Ba5AuSb3 [P63/mcm, No. 193] was studied in r2SCAN, where its Bader charge on Au equals -0.92 e.
Mn2Be4As2Te3 [I-4m2, No. 119] was studied in HSE06, where its calculated Eg equals 1.07 eV.
Within r2SCAN, YScPt2 [Pmmn, No. 59] is found to have an atomic volume of 20.4 Å^3/atom.
Within PBE, Li5La2Ni2N4 [I4/mmm, No. 139] is found to have a formation enthalpy of -0.66 eV/atom.
Na2MnCl4 [Pbam] was studied in r2SCAN+U+rVV10 (remark: the magnetic order is undecided), where its magnetic moment per atom equals 0.00 μB/atom.
Within r2SCAN, BaLaSbO4 [I4mm, No. 107] is found to have a density ρ of 5.97 g cm⁻³, an energy above the convex hull of competing phases of 197 meV/atom and an E_coh per atom of 5.45 eV/atom.
Within r2SCAN+rVV10, AgSiAs [R3m] is found to have a magnetic moment per atom of 0.00 μB/atom.
Within r2SCAN linear response, Monte Carlo, CsFeTe2 [I-4m2, No. 119] is found to have a Néel point calculated by the linear-response method of 428 K.
A (1 0 0)-oriented surface of YNi2 [Fd-3m, No. 227] (another cut, no spin) was studied in r2SCAN, where its surface energy equals 1.75 J m⁻².
La2Cu2O5 [P2/c] was studied in r2SCAN, where its atomic volume equals 13.1 Å^3/atom. In the lab, La2Cu2O5 (Pbam) shows a volume of 12.53 Å³/atom (diffraction).
RbCaBrCl2 [P4mm, No. 99] was studied in the RPA on the volume (on PBEsol's orbitals), where its RPA atomic volume equals 32.85 Å^3/atom.
Within r2SCAN, RbRu2O5F [I41md] (bands: r2scan) is found to have a frontier d-band width W of 2.88 eV, a largest transfer integral within the frontier d-band manifold of 0.441 eV and a spread of the on-site energies of the frontier d orbitals of 0.39 eV.